Computed values

| compound | space group | case | theory | remark | formation energy from the elements [eV per atom] | expt. |
|---|---|---|---|---|---|---|
| Ta2NbSi6 | C222 | - | MACE-MPA-0 (machine-learned potential) | - | -0.5 | - |
| ZnCdHfGeO6 | R3 | - | LDA | doubtful: it includes the strain energy of another functional's geometry | -2.5 | - |
| Li2MgMn3O8 | R-3m | - | r2SCAN | doubtful: it includes the strain energy of another functional's geometry | -2.3 | - |
| NbWSe3Te | Pm | - | r²SCAN+rVV10 | doubtful: it includes the strain energy of another functional's geometry | -0.6 | - |
| Mg2Mn3O8 | C2/m | - | r2SCAN | - | -2.4 | - |
| SnPtS4 | - | sheet | MACE-MPA-0 (machine-learned potential) | - | -0.4 | - |
| Zr3CN2 | P-3m1 | - | PET-MAD-S 1.6 (machine-learned potential) | - | -1.7 | - |
| Bi2SSeTe | R3m | atomically thin sheet, 1 monolayer | MACE-MPA-0 (machine-learned potential) | doubtful: it includes the strain energy of another functional's geometry | -0.3 | - |
| Hg2Zn4Se5Te | P3m1 | - | SevenNet-0+D3(BJ) (machine-learned potential) | - | -0.5 | - |
| calcium plumbate | Pbam | - | r²SCAN+rVV10 | - | -2.4 | - |
| Ga4TeSe3 | Cm | - | LDA | doubtful: it includes the strain energy of another functional's geometry | -0.5 | - |
| scheelite-type PWO | I41/a | - | LDA | doubtful: it includes the strain energy of another functional's geometry | -2.2 | formation enthalpy -1122 kJ/mol (298 K) |
| hexagonal LaCl3 | P63/m | - | vdW-DF-cx | - | -2.7 | formation enthalpy -253.1 kcal/mol (298 K) |
| KP2 | Fd-3m | - | WC | doubtful: it includes the strain energy of another functional's geometry | 0.1 | - |
| ordered Sn0.5Ge0.25Si0.25 | Cm | - | r²SCAN+rVV10 | doubtful: it includes the strain energy of another functional's geometry | 0.3 | - |
| NbCu | P63/mmc | - | PBEsol | - | 0.6 | - |
| In4As3N | Pm-3m | - | vdW-DF-C09 | doubtful: it includes the strain energy of another functional's geometry | 0.2 | - |
| HfZrO2STe | P21 | - | MACE-MPA-0 (machine-learned potential) | - | -2.3 | - |
| PbGe3STeSe2 | Pm | - | PBE | doubtful: it includes the strain energy of another functional's geometry | -0.2 | - |
| monoclinic cesium dihydrogen phosphate | P21/m | - | MACE-MPA-0 (machine-learned potential) | - | -2.0 | formation enthalpy -374 kcal/mol, or -2.027 eV/atom (298 K) |
| ordered PdGe0.5Si0.5 | P21/m | - | PBEsol | - | -0.6 | - |
| Al4Sb3Bi | Pmm2 | - | PET-MAD-S 1.6 (machine-learned potential) | - | -0.2 | - |
| TiMoWNiGe8 | Pm | - | LAK | doubtful: it includes the strain energy of another functional's geometry | 0.1 | - |
| WMo3SeTe7 | Pm | sheet, 1 layer | vdW-DF-cx | doubtful: it includes the strain energy of another functional's geometry | -0.1 | - |
| W2ReS6 | Cm | - | PBE+D3(BJ) | - | -0.7 | - |
| ordered Zn0.75Cd0.25As2 | C222 | - | PET-OMat-S (machine-learned potential) | - | -0.1 | - |
| CSi7 | Cm | - | PBEsol | - | 0.1 | - |
| YScIn2Al8N12 | Cm | - | PBE | - | -1.2 | - |
| MoReS4 | Cm | atomically thin sheet, 1 monolayer | LDA | - | -0.8 | - |
| Nb2CN | Pmmn | - | PET-OMAD-S (machine-learned potential) | - | -0.9 | - |
| Ni3Sn | Pmmn | - | r2SCAN | doubtful: it includes the strain energy of another functional's geometry | -0.1 | Ni3Sn (P63/mmc): formation enthalpy -93.8 kJ/mol, or -0.243 eV per atom |
| half-Heusler MgNiBi | F-43m | - | PBE | - | -0.2 | - |